(061)-oriented PrRhSi<sub>2</sub> surface [Cmcm, #63] | r2SCAN meta-GGA | work function: 3.81 eV
Pd3Bi2P [Cmc21] | r2SCAN meta-GGA | net magnetic moment: 0.00 μB/atom
Sr<sub>2</sub>SiO<sub>4</sub> [Pnma, #62] | r2SCAN meta-GGA | calculated band gap: 4.10 eV
(001)-oriented Th<sub>5</sub>GeSe<sub>4</sub> surface [I4/m, #87] | RPBE | adsorption energy of H by RPBE: -0.14 eV | adsorption energy of NH2 by RPBE: -0.94 eV | adsorption energy of H less that of NH2 by RPBE: 0.80 eV
pyrochlore Er<sub>2</sub>Ti<sub>2</sub>O<sub>7</sub> | HSE06 hybrid DFT (remark: 4f levels left out) | calculated band gap: 4.48 eV
SrTiN<sub>2</sub> [P4/nmm, #129] | HSE06 hybrid DFT | calculated least direct gap: 1.96 eV | calculated band gap with spin-orbit coupling: 1.94 eV; vs experiment: band gap = 1.63 eV (polycrystal, optical absorption edge)
SrPtSi [P2<sub>1</sub>3, #198] | r2SCAN meta-GGA | bulk modulus: 88 GPa
Cd<sub>5</sub>TeSe<sub>4</sub> [P3m1, #156], Ag<sub>i</sub> defect | r2SCAN+rVV10 (remark: may include the filling of a band) | binding energy of one added Ag atom: -1.50 eV
FePdSb6 [C2/m] | r2SCAN+rVV10 | density: 7.60 g/cm³ | energy above competing phases: -10 meV/atom | cohesive energy: 3.41 eV/atom | states at Fermi level: 0.00 per eV per atom
Tl<sub>2</sub>HgSiTe<sub>4</sub> [I-42m, #121] | r2SCAN meta-GGA | volume: 32.7 Å³/atom
(130)-oriented Hf<sub>3</sub>GaN surface [Cmcm, #63] | r2SCAN meta-GGA | surface energy: 1.88 J/m2
Mn2CoGa [Imm2] | r2SCAN meta-GGA (remark: the magnetic order is undecided) | largest atomic moment: 3.53 μB | magnetisation: 0.00 T | size of the spin polarisation at Fermi level: 0.00 % | lead of parallel spins over the best other order: -98 meV per magnetic atom; vs experiment: Mn2CoGa (F-43m): saturation moment per atom = 0.505 μB (polycrystal, SQUID magnetometry at 5 K in 5 T)